First-principles data

* SnNbTi2 (Ama2, orthorhombic): HSE06 electronic density of states near the Fermi level (within about 0.2 eV) 1.021 states/eV per atom
* Zn2HgCdS4 (Cm, monoclinic), uniaxial strain ∥ [010]: +1.5%: GGA-PBEsol atomic volume 22.1 Å3/atom
* AuCoSr2N (P4/mmm, tetragonal): r²SCAN formation enthalpy -0.63 eV/atom
* Cd2MgSeTe2 (P3m1, trigonal): LDA calculated band gap 0.87 eV
* PdK2S3 (C2/m, monoclinic): r²SCAN+rVV10 atomic volume 23.0 Å3/atom
* IrIn6 (P4/mmm): r²SCAN+D3(BJ) atomic volume 23.6 Å3/atom
* LuLaS2 (R3m, rhombohedral): GGA-PBEsol electronic density of states near the Fermi level (within about 0.2 eV) 0.313 states/eV per atom, Voigt–Reuss–Hill shear modulus 53.10 GPa, Hill-averaged Young's modulus 133.6 GPa, elastic stiffness constant C11 145.3 GPa, elastic stiffness constant C12 48.72 GPa, elastic stiffness constant C13 71.91 GPa
* GeTiO4 (Cc, monoclinic): r²SCAN unit-cell edge length a 5.591 angstrom, lattice parameter c 9.236 angstrom, ρ_calc 2.485 g/cc, mean nearest-neighbour (NN) spacing 1.746 angstrom, β (conventional cell) 91.79 degrees, shortest O–neighbor distance in the first coordination shell 1.733 angstrom
* δ′-NbN (P63/mmc): PET-OMAD-S (machine-learned potential) bulk modulus B 294 GPa [observed: NbN (hexagonal epsilon-NbN, P63/mmc): bulk modulus = 373.3 GPa (ceramic, 300 K, ultrasonic interferometry)]
* NaBC (P-6m2, hexagonal): PET-OMat-S (machine-learned potential) formation enthalpy -0.06 eV/atom
* Ni3Sb (I4/mmm, tetragonal): r²SCAN+rVV10 formation enthalpy -0.10 eV/atom [observed: Ni3Sb (δ, Pmmn): formation enthalpy = -0.195 eV/atom]
* Ba3In4O9 (R32): r²SCAN atomic volume 15.4 Å3/atom
* BiTlAuAgCl6 (R3, rhombohedral): HSE06 calculated band gap 3.27 eV
* HfGeSi2O8 (Immm): MS0 formation enthalpy -2.63 eV/atom
* Ge7Si (P-43m, cubic): GGA-PBEsol atomic volume 22.4 Å3/atom
* W3Mo5 (P-4m2), on the lattice of Ta3Mo5: r²SCAN+SOC (remark: doubtful: the average over energy may be far from the value at the Fermi level itself, and can even change the other way) electronic density of states near the Fermi level (within about 0.2 eV) 0.502 states/eV per atom
* HgPbS2 (Amm2, orthorhombic): r²SCAN+rVV10 formation enthalpy -0.35 eV/atom
* Ag8Ga (I4/mmm): r²SCAN formation enthalpy 0.00 eV/atom
* Fe3N2 (I4/mmm, tetragonal), uniaxial strain ∥ [100]: -0.75%: PBEsol+SOC (remark: not the ground state) net spin moment 0.00 μB/atom
* WV4Ti (F-43m, cubic), under biaxial strain of -1% in the (001) plane: r²SCAN electronic density of states near the Fermi level (within about 0.2 eV) 1.522 states/eV per atom, total energy per atom referenced to zero strain 1.963 meV per atom, mean in-plane stress σ∥ (positive = tensile) -2.473 GPa
* trizirconium tetranitride (Fd-3m, cubic): GW (G0W0@r²SCAN) calculated band gap 1.24 eV [observed: Zr3N4 (phase not stated): band gap = 2.2 eV (approximate value)]
* CrY2N (R-3m, rhombohedral), under biaxial strain of -1.5% in the (0001) plane: SevenNet-l3i5 (machine-learned potential) lowest optical-branch frequency at the BZ center (negative for an imaginary mode) 105.0 1/cm
* Ga2LiSc (R-3m, rhombohedral), lattice fixed to that of ScCuGa2: GGA-PBEsol resistivity ρ at 300 K 23.4 μΩ·cm
* GaSbTeO6 (P312, trigonal): HSE06 (remark: doubtful: two programs disagree under PBEsol) lattice parameter c 5.920 angstrom